Calculated properties

Crystal	Space group	System	Functional	Remark	Magnetic moment per atom [μ_B/atom]	expt.
MnPC	Pmm2	on the lattice of RePC	revTPSS	-	1.18	-
Fe₂InRh₃	P3̄m1, No. 164	(112̄0) biaxial strain, ε = -0.5%	PBEsol	-	1.40	-
B₃Fe₄LuO₁₀	Cm, No. 8	-	PBE+U	-	0.00	-
Co₄FeO₅	P1̄, No. 2	-	r2SCAN	-	0.00	-
double perovskite Ba₂LiO₆Os	-	(111) biaxial strain, ε = +0.75%	PBEsol	doubtful: the smearing may have much effect on the result	0.00	-
AlAsFe₆N₂	I4̄2m, No. 121	-	PBE	-	0.45	-
MnNi₂Pt	Pmm2, No. 25	-	PBE	-	1.26	-
TiMoCo3Al3	R-3m	-	r2SCAN	-	0.58	-
L12 Ni₃Pt	Pm3̄m, No. 221	-	PW91	-	0.56	saturation moment per atom = 0.415 μB (Cu3Au type, 0 K, ordered state)
LaCrGe3	P63/mmc	+3% biaxial strain in the (10-10) plane	PBEsol	-	0.26	unstrained LaCrGe3 (hexagonal, P63/mmc): saturation moment per atom = 0.25 μB
MnI2	-	sheet, on the lattice of MgI2	WC	-	1.67	-
C₂CrCuO₆	R3̄, No. 148	-	r2SCAN	-	0.30	-
Ag₃Fe₃Ga₂	Pmmm, No. 47	+2.25% [010]/[001] shear strain	PBE	-	0.90	-
CdI2-type FeBr2	P-3m1	-1% uniaxial strain along [11-20]	r²SCAN+rVV10	-	1.33	unstrained FeBr2 (P-3m1): saturation moment per atom = 1.416 μB (in a saturating field, 4.2 K, magnetization above the metamagnetic transition at 3.15 T)
NaFeF₃ (sodium iron trifluoride)	Cmcm, No. 63	(010) biaxial strain, ε = +0.5%	PBE	-	0.80	-
L10 iron platinum	-	under 20 GPa pressure	r2SCAN	-	1.71	FePt (P4/mmm) at ambient pressure: net moment = 1.7 μB/atom